{"formula": "AgAl5Se8", "sg": "F-43m", "case": "(001)-plane biaxial strain: -4.5%, cell clamped out of plane", "xc": "GGA-PBE", "calculated bandgap [eV]": 0.64}
{"formula": "Pd3Bi2Se2", "sg": "R-3m", "case": "in the unit cell of Pd3Bi2S2", "xc": "GGA-PBEsol", "mean nearest-neighbor separation [angstrom]": 2.526, "⟨dNN⟩ (Se site, 3-fold coordination) [angstrom]": 2.408}
{"formula": "Pb2SeTe", "sg": "R-3m", "case": "under biaxial strain of +1% in the (0001) plane", "xc": "LDA", "calculated bandgap [eV]": 0.36, "experiment": "unstrained PbSe0.5Te0.5 (alloy, Fm-3m): band gap 0.3 eV (300 K, optical gap)"}
{"formula": "ZnWO4", "sg": "P2/c", "xc": "MACE-MPA-0 (machine-learned potential)", "cell volume per atom [Å³/atom]": 11.6, "experiment": "volume 11.03 Å³/atom (diffraction)"}
{"formula": "ZrHfS4", "sg": "P-4m2", "xc": "r²SCAN", "calculated bandgap [eV]": 1.13}
{"formula": "Sr3Mn2O8", "sg": "R-3m", "xc": "SCAN", "largest atomic spin magnetic moment [Bohr magnetons]": 1.610}
{"formula": "zinc-blende AlN", "xc": "GGA-PBEsol", "static εr": 8.5, "experiment": "AlN (F-43m): static permittivity 8.07 (film, from the ellipsometric dielectric function)"}
{"formula": "Rh2Bi", "sg": "Fm-3m", "xc": "MACE-MPA-0 (machine-learned potential)", "bulk modulus K [GPa]": 132}
{"formula": "V2GeSn", "sg": "R3m", "xc": "GGA-PBE", "remark": "without LO-TO splitting", "highest phonon wavenumber at q = 0 (without LO–TO splitting) [1/cm]": 265}
{"formula": "Ti8CN3", "sg": "P2/m", "xc": "PET-MAD-S 1.6 (machine-learned potential)", "min. optical phonon freq. at Γ (imag. as negative) [1/cm]": 131.2}
{"formula": "Fe3CoPtNi", "sg": "P3m1", "case": "(0001)-plane biaxial strain: -2.25%, cell clamped out of plane", "xc": "r²SCAN", "net spin moment [μ_B/atom]": 1.79}
{"formula": "In2PSb", "sg": "R3m", "case": "+0.75% uniaxial strain parallel to [0001]", "xc": "r²SCAN", "N(E) within ~0.2 eV of EF [states/eV per atom]": 0.026}
{"formula": "HfSnSi2O8", "sg": "I-4m2", "xc": "LDA", "remark": "doubtful: it includes the strain energy of another functional's geometry", "E_form [eV per atom]": -3.02}
{"formula": "ErCr4Ga8", "sg": "I4/mmm", "xc": "GGA-PBE", "E_form [eV per atom]": -0.15}
{"formula": "WMoTe4", "case": "sheet", "xc": "HSEsol", "calculated bandgap [eV]": 0.00}
{"formula": "TaRhCo2", "sg": "P4/mmm", "xc": "r²SCAN", "cell volume per atom [Å³/atom]": 12.7}
{"formula": "Hf2ZrTaO8", "sg": "Amm2", "xc": "GGA-PBEsol", "calculated bandgap [eV]": 0.00}
{"formula": "La2Sb", "sg": "I4/mmm", "case": "in the unit cell of Ca2Sb", "xc": "vdW-DF2", "N(E) within ~0.2 eV of EF [states/eV per atom]": 1.446}
{"formula": "PbSbS2Br", "sg": "C2/m", "case": "-1% uniaxial strain parallel to [100]", "xc": "WC", "cell volume per atom [Å³/atom]": 28.0}
{"formula": "NaN3", "sg": "C2/m", "case": "P = 6 GPa", "xc": "HSE06@PBE", "calculated bandgap [eV]": 5.65}
{"formula": "GaAlNP", "sg": "Cm", "case": "(001)-plane biaxial strain: +1.6%, cell clamped out of plane", "xc": "r²SCAN", "calculated direct band gap [eV]": 0.510}
{"formula": "SnSe2", "case": "two-dimensional structure", "xc": "HSE", "calculated bandgap [eV]": 1.50}
{"formula": "GaAl", "sg": "C2/m", "case": "under biaxial strain of +1% in the (001) plane", "xc": "r²SCAN", "cell length a [angstrom]": 9.722, "lattice parameter b [angstrom]": 2.952, "c lattice constant [angstrom]": 4.766, "crystallographic density Dx [g cm⁻³]": 4.794, "mean nearest-neighbor separation [angstrom]": 2.794, "shortest bond length from Al to its first coordination sphere [angstrom]": 2.794}
{"formula": "Li2AuBi", "sg": "F-43m", "xc": "PET-OMat-S (machine-learned potential)", "cell volume per atom [Å³/atom]": 19.8, "experiment": "volume 18.38 Å³/atom (diffraction)"}